Crystal  Symmetry  System  Functional  Remark  Result  observed
orthorhombic AgAl2I7  Fdd2, no. 43  ISPIN = 1  PBE  -  E_f -0.6 eV atom⁻¹  -
hexagonal BaRuO3  P63/mmc, no. 194  ISPIN = 1  r2SCAN  -  mean atomic volume 14 A^3/atom  BaRuO3 (R-3m): volume 13.78 Å³/atom (diffraction)
trigonal LiMnIO6  P312, no. 149  -  r2SCAN  -  crystallographic density Dx 4.72 g/cm³; atomization energy per atom 3.78 eV atom⁻¹  -
monoclinic Sb2(SO4)3  C2, no. 5  -  r2SCAN+rVV10  -  crystallographic density Dx 3.61 g/cm³; atomization energy per atom 4.24 eV atom⁻¹  -
tetragonal K2LaS4Cl  I-42d, no. 122  -  PBEsol, harmonic  -  lowest non-acoustic phonon frequency at Γ using the PBEsol functional (negative values denote imaginary modes) 41 cm-1; highest zone-centre vibrational frequency in PBEsol neglecting LO–TO splitting 461 cm-1; PBEsol-calculated frequency of the lowest-lying cell-doubling phonon (negative for an unstable mode) 30 cm-1; most negative phonon frequency (PBEsol, 0 if no imaginary modes) 0 cm-1; upper edge of the PBEsol phonon spectrum 461 cm-1; PBEsol mean phonon frequency ⟨ω⟩ 163 cm-1  -
P2S18  C2  -  r2SCAN+D4  -  crystallographic density Dx 1.91 g/cm³; formation energy with respect to competing phases 39 meV per atom  -
rhombohedral RbK2Au3Bi2  R-3m, no. 166  -  r2SCAN+rVV10  -  G 12.2 GPa; tensile modulus 31.3 GPa  -
NaH  P63/mmc  -  r2SCAN  -  G 9.8 GPa; tensile modulus 25.2 GPa  -
Ag2CO3  P21/m  -  r2SCAN+rVV10  -  mean atomic volume 12 A^3/atom  volume 12.57 Å³/atom (diffraction)
Na3Bi  P63/mmc  -  r2SCAN+rVV10  -  net magnetic moment μ 0.0 Bohr magnetons per atom  -
Co4Be  P-3m1  -  r2SCAN  -  max. atomic moment 1.89 Bohr magnetons; magnetisation μ0M 0.00 T; absolute spin polarisation at the Fermi level 0.0 %; magnetic energy difference ΔE = E_other − EFM (lowest-energy other order) -28 meV per magnetic atom  -
triclinic GaSe2S4Cl3  P-1, no. 2  -  r2SCAN+D4  -  net magnetic moment μ 0.0 Bohr magnetons per atom  -
CaAuAl  Pnma  -  r2SCAN  -  E_f -0.8 eV atom⁻¹  -
tetragonal Gd4SbSe3  I4/mmm, no. 139  -  r2SCAN+rVV10  -  E_f -1.9 eV atom⁻¹  -
monoclinic Rb2ZnSiS4  C2, no. 5  -  HSE06  -  theoretical energy gap 4.5 eV  -
Li5Ta3S10  C2/m  -  r2SCAN  -  crystallographic density Dx 4.36 g/cm³; formation energy with respect to competing phases 29 meV per atom; atomization energy per atom 4.65 eV atom⁻¹; D(EF) 0.06 per eV per atom  -
tetragonal Mn5Co3As2  P42/mmc, no. 131  -  r2SCAN  -  E_f -0.2 eV atom⁻¹  -
tetragonal GdPt2BeSi  I4mm, no. 107  -  PBE  -  E_f -1.0 eV atom⁻¹  -
orthorhombic V3Sn  Cmcm, no. 63  -  r2SCAN  -  crystallographic density Dx 7.20 g/cm³; formation energy with respect to competing phases 52 meV per atom; atomization energy per atom 4.41 eV atom⁻¹; D(EF) 0.76 per eV per atom  -
cubic BeF2  I4132, no. 214  -  PBE  -  E_f -3.2 eV atom⁻¹  BeF2 (phase not stated): formation enthalpy -1027 kJ/mol (298 K)
orthorhombic GdMnO3  -  -  r2SCAN+U+rVV10  -  E_f -3.0 eV atom⁻¹  -
monoclinic V2F5  C2, no. 5  -  r2SCAN+U+rVV10  the magnetic order is undecided  net magnetic moment μ 0.7 Bohr magnetons per atom  -
tetragonal Sr3Pb2Mn5O15  P4/mmm, no. 123  -  r2SCAN+U  -  net magnetic moment μ 0.0 Bohr magnetons per atom  -
cubic CaCl2  Fm-3m, no. 225  -  r2SCAN+rVV10  -  lowest Γ-point optical vibrational wavenumber 166 cm-1; maximum phonon frequency ω_max at Γ (with NAC) 285 cm-1  -